Task: estimate the HSEsol result for Mn₂Sc₂Ca₄O₁₁ (P4/mmm, tetragonal) (lattice fixed to that of Ca₄Al₂Mn₂O₁₁).
Answer: net magnetization 0.32 Bohr magnetons per atom

Task: estimate the GGA-PBEsol result for CdZr₂P₂ (P4mm, tetragonal) (at a pressure of 10 GPa).
Answer: computed VBM–CBM gap 0.00 eV

Q: What does PET-MAD-S 1.6 (machine-learned potential) give for Th₃B₂C₃ (P2/m, monoclinic) (+1% [001] uniaxial strain)?
A: The volume is 15.7 A^3/atom.

Q: What does PET-OMat-S (machine-learned potential) give for TiRuLa₂O₆ (R3̄, rhombohedral)?
A: The bulk modulus K is 179 GPa.

Q: What does DFT-LDA give for a 2D slab of ZnGeBr₆?
A: The ionisation energy is 6.91 eV.

Task: estimate the GGA-PBEsol result for SnSi₆C₃ (Cm, monoclinic) (at a pressure of 6 GPa).
Answer: a-axis lattice constant 12.49 Å, lattice parameter b 2.809 Å, length of lattice vector c 8.942 Å, mass per unit volume 4.096 g/cc, average nearest-neighbor distance 1.907 Å and shortest center-to-vertex distance in the C coordination polyhedron 1.636 Å

Task: estimate the GFN1-xTB (tight binding) result for Mo2SSe3 (Pmn21) (remark: doubtful: it relaxed to a cell whose proportions differ from the given one's by over 8%).
Answer: electron effective mass 1.14 m0

Q: What does MACE-MPA-0 (machine-learned potential) give for NbErO₄ (I4̄m2, tetragonal)?
A: The lowest zone-center optical phonon frequency (negative if imaginary) is -136.2 cm^-1.

Task: estimate the MACE-MPA-0 (machine-learned potential) result for LaAlSc2O6 (P-3m1).
Answer: volume 13.3 A^3/atom

Q: What does GGA-PBE give for VFeMg₂O₆ (P4/mmm, tetragonal)?
A: The net magnetization is 0.23 Bohr magnetons per atom.

Q: What does PBE+U give for Mn₂K₂RbO₄ (Cmcm, orthorhombic)?
A: The volume is 19.2 A^3/atom.

Q: What does r²SCAN give for AuTe₂I (Pmma, orthorhombic) (+0.5% [001] uniaxial strain)?
A: The distance from Au to its farthest first-shell neighbor is 2.713 Å and the ⟨ε_⊥⟩ is -0.183 %.

Task: estimate the PET-MAD-S 1.6 (machine-learned potential) result for ordered Sn₀.₁₂₅Si₀.₈₇₅C (P3m1, trigonal) (+1.2% (0001) biaxial strain).
Answer: ΔE vs. the undeformed cell 5.030 meV atom⁻¹ and average in-plane stress (σ_xx + σ_yy)/2 (tensile > 0) 5.961 GPa

Q: What does GGA-PBE give for InBAsP (Pmm2)?
A: The computed VBM–CBM gap is 0.00 eV.

Task: estimate the optB88-vdW result for SnNbSr₂O₆ (I4/m, tetragonal).
Answer: N(E) within ~0.2 eV of E_F 0.184 states/eV per atom

Q: What does GGA-PBE give for MgAgZnSi (F-43m)?
A: The N(E) within ~0.2 eV of E_F is 0.450 states/eV per atom and the ⟨v_F⟩ is 9.460 10⁵ m/s.

Task: estimate the MACE-MPA-0 (machine-learned potential) result for ordered Mg₀.₅Cd₀.₅SnO₃ (R3, rhombohedral).
Answer: elastic constant C44 42.42 GPa, polycrystalline Poisson's ratio ν (Hill average) 0.315, longitudinal sound velocity v_l (polycrystalline) 5.794 km s⁻¹, transverse acoustic velocity v_T in polycrystalline form 3.009 km s⁻¹ and Debye temperature Θ_D from the average sound velocity 431.9 K

Q: What does HSE give for a 2D slab of C (uniaxial strain ε_yy = +0.75%, y in-plane and ⊥ shortest lattice vector) (remark: doubtful)?
A: The vacuum work function is 4.30 eV.

Q: What does GGA-PBE give for PtCoRuSi₆ (Imm2, orthorhombic) (-0.5% (100) biaxial strain)?
A: The distance from Ru to its farthest first-shell neighbor is 2.455 Å and the strain perpendicular to the (100) plane is 0.641 %.

Q: What does GGA-PBEsol give for hcp Co (P63/mmc) (at 6 GPa)?
A: The net magnetization is 1.60 Bohr magnetons per atom.
In the lab, Co (hcp, P63/mmc) at ambient pressure shows a saturation moment per atom of 1.715 μB (0 K).

Q: What does GGA-PBEsol give for 2H-SiC (P6₃mc, hexagonal)?
A: The volume is 10.3 A^3/atom.
Experimentally, it has a volume of 10.34 Å³/atom (diffraction).

Q: What does MS2 give for PbSi₂ (P3m1, trigonal) (remark: doubtful: it includes the strain energy of another functional's geometry)?
A: The enthalpy of formation is 0.33 eV/atom.

Q: What does GGA-PBEsol give for VNb₂N₃ (Immm, orthorhombic) (at a pressure of 1.5 GPa)?
A: The volume is 9.9 A^3/atom.

Q: What does GGA-PBE give for Al₂CuAg₂ (Immm, orthorhombic) (-0.5% (001) biaxial strain)?
A: The volume is 15.8 A^3/atom.

Q: What does r²SCAN give for LaSO (Cmce) (+0.75% uniaxial strain along [100])?
A: The ΔE vs. the undeformed cell is 0.389 meV atom⁻¹ and the longitudinal stress in uniaxial tension (+) or compression (−) is 0.850 GPa.

Task: estimate the r²SCAN result for α-Ge₃N₄.
Answer: lowest zone-center optical phonon frequency (negative if imaginary) 117.9 cm^-1

Task: estimate the PET-OMat-S (machine-learned potential) result for HfTi3Si4 (Pmc21).
Answer: energy relative to the Pm ordering with 30% unlike pairs 6.522 meV atom⁻¹

Q: What does DFT-LDA give for hexagonal WC?
A: The N(E) within ~0.2 eV of E_F is 0.149 states/eV per atom.

Q: What does GGA-PBE give for K2PbSnI6 (P4/mmm)?
A: The computed VBM–CBM gap is 0.82 eV.

Q: What does DFT-LDA give for Hf2ZrS5Te (P3m1) (+0.8% biaxial strain in the (0001) plane)?
A: The N(E) within ~0.2 eV of E_F is 0.153 states/eV per atom.

Q: What does r²SCAN give for MgSi (Cmcm, orthorhombic)?
A: The lowest zone-center optical phonon frequency (negative if imaginary) is 95.02 cm^-1.

Task: estimate the GGA-PBEsol result for ZnFe₂LiAs₂ (Pmma, orthorhombic) (-1% (001) biaxial strain).
Answer: volume 13.8 A^3/atom